* ordered PbZr0.5Ti0.5O3 in I4mm, +2% uniaxial deformation along [100]: PET-OMat-S (machine-learned potential) volume per atom 14.0 A^3/atom
* CaMnO2 in C2/m, -2.4% isotropic strain within the (001) plane: rigid-ion Morse (force field) strain-induced change in total energy 9.691 meV per atom, ⟨σ_∥⟩ (tension positive) -5.444 GPa
* ZrVSi4 in P2/c: DFT (PBEsol) volume per atom 14.4 A^3/atom
* Na2TeO in P31m: DFT-LDA calculated band gap E_g 0.00 eV
* Cu6TaVSe8 in P-4m2, -1% biaxial strain in the (001) plane: MACE-MPA-0 (machine-learned potential) volume per atom 22.7 A^3/atom
* MgZn4CuO6 in P3m1, same cell size and shape as MgZn4CdO6: RPBE net magnetic moment μ 0.05 Bohr magnetons per atom
* MgIn2HfO6 in P-3m1, +0.75% uniaxial deformation along [11-20]: PET-MAD-S 1.6 (machine-learned potential) strain-induced change in total energy 0.304 meV per atom, uniaxial stress (+ tensile, − compressive) 1.028 GPa
* HfWO5 in I4mm: RPBE (remark: doubtful: it includes the strain energy of another functional's geometry) formation energy per atom -2.44 eV per atom
* CdSnO3 in C2/m: GLLB-SC calculated direct gap E_g,dir 2.550 eV [lab value: CdSnO3 (Pnma): band gap = 3.0 eV (powder)]
* NbTaS2Se2 in P3m1, +3% biaxial strain in the (0001) plane, other dimensions held: DFT (PBE) density of electronic states g(E) within roughly 0.2 eV on either side of the Fermi level 0.870 states/eV per atom
* TaPb2CGe2 in P3m1, at 0.5 GPa: DFT (PBE) ΔV/V_0 -1.037 %
* Fe3Pt2 in P4/mmm, spin polarization neglected: r2SCAN meta-GGA (remark: doubtful: it includes the strain energy of another functional's geometry) energy difference E − E(FM start) 1253 meV per Fe atom
* Sb4SeTe5, sheet, +1% biaxial strain in its plane: DFT (PBE) E_vac − E_VBM 5.03 eV
* gamma-TiAl in P4/mmm, +2.4% biaxial strain in the (100) plane, other dimensions held: DFT-LDA (remark: without LO-TO splitting) highest phonon wavenumber at q = 0 (without LO–TO splitting) 286 cm⁻¹
* ordered AlP0.5As0.5 in P3m1, uniaxially strained by +1.5% along [11-20], zero transverse strain: GFN1-xTB (tight binding) strain-induced change in total energy 1.769 meV per atom, uniaxial stress (+ tensile, − compressive) 1.720 GPa
* PbCl2-type BaBr2, at 8 GPa: DFT (PBEsol) lowest Γ-point phonon frequency excluding acoustic modes (imaginary reported as negative) 53.03 cm⁻¹, one-third of the trace of the high-frequency dielectric tensor 4.509, n_avg (long-wavelength limit, mean over directions) 2.123 [lab value: BaBr2 (Pnma) at ambient pressure: refractive index = 1.793 (at 589 nm)]
* Mg14AgSb in P-6m2, -1% uniaxial deformation along [0001]: r2SCAN meta-GGA density of electronic states g(E) within roughly 0.4 eV on either side of the Fermi level 0.351 states/eV per atom, strain-induced change in total energy 0.629 meV per atom, uniaxial stress (+ tensile, − compressive) -0.862 GPa
* Zr2S3Se, sheet: DFT (PBEsol) average nearest-neighbor distance ⟨d_NN⟩ 2.562 Å, thickness t measured between outermost atomic centres 3.065 Å, cell length a 3.657 Å, cell parameter along the b axis 6.332 Å, mean bond length between the Zr site and its 6 nearest neighbours 2.580 Å
* ordered Mg0.5Zn0.25Hg0.25S0.25Te0.75 in Pmm2, +1% isotropic strain within the (001) plane: GLLB-SC calculated direct gap E_g,dir 1.457 eV
* HgPtAs2 in R3m: PET-MAD-S 1.6 (machine-learned potential) volume per atom 24.5 A^3/atom
* ordered PbSn2S0.5Se2.5 in Cm, uniaxially strained by -1.5% along [001], zero transverse strain: r2SCAN meta-GGA strain-induced change in total energy 1.033 meV per atom, uniaxial stress (+ tensile, − compressive) -0.753 GPa
* LiNbO3 in C2/m, -0.5% uniaxial strain along [010]: DFT-LDA (remark: doubtful) conduction-band effective mass 1.47 m₀
* TaGe in Fm-3m: optB86b-vdW formation energy per atom 0.12 eV per atom
* CoPt3GeSi3 in Pm, +2% isotropic strain within the (010) plane: vdW-DF-cx density of electronic states g(E) within roughly 0.2 eV on either side of the Fermi level 0.297 states/eV per atom, strain-induced change in total energy 7.421 meV per atom, ⟨σ_∥⟩ (tension positive) 3.927 GPa